DFT results

PBE0@PBE run on HgZn3S2Se2 (Amm2), +2% biaxial strain in the (010) plane, other dimensions held finished: theoretical minimum vertical band gap = 2.365 eV
PW91 run on InGaAlAs3 (Imm2) finished: hole effective mass (harmonic mean over directions) = 0.094 m_0
WC run on ZnTe (F-43m), +1.2% biaxial strain in the (001) plane finished: hole effective mass (harmonic mean over directions) = 0.152 m_0 [experiment: unstrained ZnTe (F-43m): hole mass 0.68 m_e]
DFT (LDA) run on MnCd3O4 (Pm-3m) (remark: not the ground state) finished: density of states at the Fermi level = 0.120 states/eV per atom, spin polarization near the Fermi level = 84.20 %, largest atomic spin magnetic moment = 4.311 μ_B
PET-MAD-S 1.6 (machine-learned potential) run on TiVMo2N4 (P-6m2), +0.75% shear strain between [11-20] and [0001] finished: total energy per atom referenced to zero strain = 0.304 meV/atom, τ_shear = 1.344 GPa
MACE-MPA-0 (machine-learned potential) run on CoNi2Ru (Cmmm) finished: mean atomic volume = 11.9 Å³/atom
DFT (PBEsol) run on CuS, freestanding sheet, at the lattice parameters of FeS finished: density of states N(E) averaged over approximately E_F ± 0.2 eV = 0.921 states/eV per atom
DFT (r2SCAN) run on rock salt BaS, pressure: 3 GPa finished: melting temperature T_m = 2661 K [experiment: BaS (Fm-3m) at ambient pressure: melting point 2502 K]
HSE06@PBE run on BAl2P2As (Imm2) finished: theoretical energy gap = 1.61 eV
SCAN run on NaAgO (F-43m), (001) in-plane biaxial strain of +2% finished: theoretical energy gap = 0.00 eV
optB88-vdW run on TiSe2 (P-3m1), at the lattice parameters of HfSe2 finished: mean Fermi speed = 2.246 10⁵ m/s, VRH shear modulus G = 14.73 GPa, modulus of elasticity (Hill average) = 33.48 GPa, elastic stiffness constant C11 = 73.00 GPa, elastic stiffness constant C12 = 9.39 GPa, elastic stiffness constant C13 = 2.43 GPa [experiment: unstrained TiSe2 (trigonal, P-3m1): C11 120 GPa (single crystal, inelastic neutron scattering), C12 42 GPa (single crystal, inelastic neutron scattering)]
DFT (PBEsol) run on delafossite CuInO2, (0001) in-plane biaxial strain of -2% (remark: without LO-TO splitting) finished: highest Γ-point phonon frequency = 663 1/cm [experiment: unstrained CuInO2 (3-layer polytype, R-3m): highest zone-centre phonon 678 cm⁻¹ (powder, Raman)]
DFT (PBE) run on ordered Zr0.25Ti0.75O2 (Cm), [001]–[010] shear strain: +3% (remark: doubtful: the cells may differ in a second way, such as a distortion that only some of them made, so their differences needn't come from the stated change) finished: total energy per atom referenced to zero strain = 1.486 meV/atom
RPBE run on Rb2SbBr6 (Fm-3m), (001) in-plane biaxial strain of -2% finished: density of states N(E) averaged over approximately E_F ± 0.2 eV = 0.320 states/eV per atom
DFT (PBEsol) run on SrC2N2Se2 (C2/c), at the lattice parameters of SrC2N2S2 finished: hole effective mass (harmonic mean over directions) = 1.284 m_0
PET-OMAD-S (machine-learned potential) run on gamma-TaNO, (001) plane strained biaxially by +3%, remaining dimensions unchanged finished: total energy per atom referenced to zero strain = 39.19 meV/atom, average of the two in-plane principal stresses (tension taken as positive) = 14.56 GPa
DFT (r2SCAN) run on NaBiZr2O6 (R3) finished: ε_s = 34.1
DFT (PBEsol) run on In3Al2P5 (R3m), +0.8% uniaxial strain along [0001] finished: mean atomic volume = 23.4 Å³/atom
DFT (PBEsol) run on 6H-SiC (P6_3mc) finished: mean atomic volume = 10.3 Å³/atom [experiment: volume 10.36 Å³/atom (6-layer polytype, diffraction)]
GW (G0W0 from PBEsol) run on ordered Ge0.5Si0.5O2 (Cmmm), (001) in-plane biaxial strain of +1% finished: theoretical minimum vertical band gap = 5.404 eV
vdW-DF-cx run on hexagonal K3Sb (remark: without LO-TO splitting) finished: highest Γ-point phonon frequency = 139 1/cm
DFT (r2SCAN) run on TiMn2 Laves phase (remark: doubtful) finished: net magnetization = 0.67 μB per atom
DFT (PBE) run on TaNbO4 (Cmmm), at 10 GPa finished: mean atomic volume = 11.6 Å³/atom
MACE-MPA-0 (machine-learned potential) run on CuGaTi2O6 (P4/mmm) finished: lowest zone-center optical phonon frequency (negative if imaginary) = -218.8 1/cm